Simulation summary

1. Xe (Im-3m, no. 229): rVV10 calculated E_g (direct) 5.712 eV [measured: Xe (Fm-3m): optical gap = 8.36 eV (n=1 exciton in VUV absorption)]
2. Si3GeC4 (Amm2), at 6 GPa: GFN1-xTB (tight binding) calculated band-gap energy 2.91 eV
3. VTiAs2 (Pmc21, no. 26): PBEsol enthalpy of formation -0.72 eV per atom
4. Ba5Ga5Ge (P-6m2, no. 187): r2SCAN enthalpy of formation -0.56 eV per atom
5. WIr2Co (Amm2): r2SCAN ρ_calc 18.90 g/cm^3, mean NN distance 2.639 Å, a 4.321 Å, b-axis length 5.441 Å, c 9.376 Å, shortest distance between tungsten and a neighbouring atom 2.635 Å
6. WTe2F (R-3m, no. 166): MS-B86bl calculated band-gap energy 0.00 eV
7. Ga2Al2AsSb3 (Fmm2), Amm2 order: r2SCAN50 (remark: doubtful: it includes the strain energy of another functional's geometry) energy relative to the ordered Pmm2 structure -4.134 meV/atom
8. BaMg2Cd3 (P4/mmm, no. 123): PBEsol lowest zone-center optical phonon frequency (negative if imaginary) 59.12 1/cm
9. AgCuBr6 (P312): LAK calculated band-gap energy 0.00 eV
10. Nb2CoSb (P21/m): PET-OMat-S (machine-learned potential) enthalpy of formation -0.11 eV per atom
11. LaMoN3 (P21/m, no. 11), -2% equibiaxial strain in (001): GAM (remark: doubtful) reciprocal of the direction-averaged inverse hole effective mass 1.463 m0
12. UAuSb2 (P4/nmm, no. 129), +1% equibiaxial strain in (001): HSE06 calculated band-gap energy 0.00 eV